Simulation summary

Formula  Space group  Case  Method  Result  measured
Al1 Ga1 Se4 Y6  C2/m, No. 12  (001) biaxial strain, ε = +1.5%  DFT (PBEsol)  lowest optical phonon at the zone centre (negative if imaginary) 79.10 cm⁻¹  -
Au1 In1 Sn1  P42/mmc, No. 131  -  HSE06 hybrid DFT  lowest optical phonon at the zone centre (negative if imaginary) 47.75 cm⁻¹  -
Cu2 Ga2 S1 Te3  C2, No. 5  -  PET-MAD-S 1.6 (machine-learned potential)  lowest optical phonon at the zone centre (negative if imaginary) 60.18 cm⁻¹  -
Ga2 S2 Se1  Cc, No. 9  -  Hartree-Fock  lowest optical phonon at the zone centre (negative if imaginary) 73.61 cm⁻¹  -
Ga1 O3 Y1  R-3c, No. 167  -  DFT (PBEsol)  lowest optical phonon at the zone centre (negative if imaginary) -115.9 cm⁻¹; mean electronic relative permittivity 4.672; long-wavelength refractive index (mean over directions) 2.162; birefringence (extraordinary less ordinary index) -0.082  -
barium titanate (BaTiO3)  Amm2, No. 38  strained +2.25% in shear between [100] and [001]  DFT (PBEsol)  lowest optical phonon at the zone centre (negative if imaginary) 160.5 cm⁻¹; mean electronic relative permittivity 5.976; long-wavelength refractive index (mean over directions) 2.445  unstrained BaTiO3 (P4mm): electronic permittivity = 5.76 (approximate, square of visible refractive index 2.4); unstrained BaTiO3 (orthorhombic, Amm2): refractive index = 2.395 (at 589 nm, least principal value)
Al2 B2 Ga1 N5  Cm, No. 8  -  PET-MAD-S 1.6 (machine-learned potential)  lowest optical phonon at the zone centre (negative if imaginary) 181.8 cm⁻¹  -
Ag1 Cs2 F6 Pb1  Fm-3m, No. 225  -  SevenNet-l3i5 (machine-learned potential)  lowest optical phonon at the zone centre (negative if imaginary) 56.55 cm⁻¹  -
As4 Be1 Ge2 Mg1  I-4, No. 82  same cell size and shape as MgBeSi2As4  DFT (PBEsol)  lowest optical phonon at the zone centre (negative if imaginary) 64.70 cm⁻¹  -
2H-SiC  P63mc  +0.8% biaxial strain in the (11-20) plane  r2SCAN meta-GGA  lowest optical phonon at the zone centre (negative if imaginary) 270.1 cm⁻¹; mean electronic relative permittivity 6.629; long-wavelength refractive index (mean over directions) 2.575  unstrained SiC (2H, P63mc): refractive index = 2.6686 (at 500 nm); unstrained SiC (P63mc): electronic permittivity = 6.51 (in the basal plane, long-wavelength limit of Cauchy fit to measured indices)
In2 Pt1  Fm-3m, No. 225  uniaxial strain ε = +1.5% along [110]  r2SCAN meta-GGA  lowest optical phonon at the zone centre (negative if imaginary) 132.0 cm⁻¹  -
In3Ga  Pm-3m  -  DFT-LDA  lowest optical phonon at the zone centre (negative if imaginary) 50.46 cm⁻¹  -